Simulation summary

DD-RSH-CAM predicts that Pt_Bi (7-fold site) in bismuth niobate (BiNbO4) (space group No. 2) (12.5% Pt doping) (remark: doubtful) has a theoretical widest band gap in the vicinity of the Fermi level of 2.803 eV. In experiments on undoped BiNbO4 (P-1), the band gap is 3.36 eV (powder, diffuse reflectance).
PET-OMat-S+D3(BJ) (machine-learned potential) predicts that V_N^{×} (site 3 of 3) in SrLa2P2N6 (space group No. 2) (33-atom cell, μ_i = μ_i(pure element)) has a formation energy of 2.45 eV.